Compound, Space group, Case, Method, Remark, Result, lab value
BiTa2O6F, Imma, -, HSE06, -, calculated smallest direct gap 3.81 eV, -
Fe9Ti7O24, P1, -, r2SCAN+U+rVV10, without LO-TO splitting, highest optical phonon frequency at Γ 722 1/cm, -
BaNd2O4, Pnma, -, r2SCAN, -, heat of formation -3.41 eV atom⁻¹, -
La3Pd2Sn3, Cmcm, -, "r2SCAN, for the best-conducting or the mean polarisation", above a zero of ε1 at 0.61 eV that is too damped to count, first plasmon energy Ep (best-conducting or mean polarisation) 12.41 eV, -
BiRhS, P213, -, r2SCAN, -, ρ_calc 9.65 g cm⁻³; formation energy with respect to competing phases -67 meV atom⁻¹; cohesive energy of the solid 4.03 eV atom⁻¹, "density 9.88 g/cm³ (pyrite-type derivative, 298 K, X-ray density)"
La3Ga5SnO14, P321, -, r2SCAN, -, average volume per atom 13.3 Å3/atom, volume 13.19 Å³/atom (diffraction)
ThCu4Au, F-43m, -, r2SCAN, -, heat of formation -0.30 eV atom⁻¹, -
BaCaTi2O6, Amm2, -, r2SCAN, -, average volume per atom 12.7 Å3/atom, -
chalcopyrite copper thiogallate(101), -, -, r2SCAN, -, specific surface energy 0.59 J/m2, -
RbAu3Ga2(011), Pnma, -, r2SCAN, -, specific surface energy 0.59 J/m2, -
Hf2ZnN, Cmcm, element: Zn, "r2SCAN, harmonic", -, "lowest Γ-point optical phonon frequency (r2SCAN, negative if imaginary) 80 1/cm; highest zone-centre mode frequency from r²SCAN, neglecting LO–TO splitting 562 1/cm; softest cell-doubling zone-boundary phonon in r2SCAN (imaginary frequencies given as negative) 11 1/cm; phonon ω_min (r2SCAN, negative if imaginary, else 0) 0 1/cm; highest lattice vibrational frequency from the r2SCAN meta-GGA 619 1/cm; ⟨ωph⟩ (r2SCAN) 231 1/cm", -
Co5Ga, C2/m, -, r2SCAN, -, average volume per atom 11.3 Å3/atom, -
strontium nitride iodide, R-3m, -, r2SCAN+rVV10, -, average volume per atom 26.6 Å3/atom, volume 26.83 Å³/atom (diffraction)
Li3CdTl2, P4/mmm, -, r2SCAN, -, average volume per atom 19.6 Å3/atom, -
PdTe2, P-3m1, -, rev-vdW-DF2, -, average volume per atom 24.7 Å3/atom, "volume 23.90 Å³/atom (113 K, diffraction)"
ordered Mg0.2Zn0.8Se(100), I-4, -, r2SCAN, -, specific surface energy 0.55 J/m2, -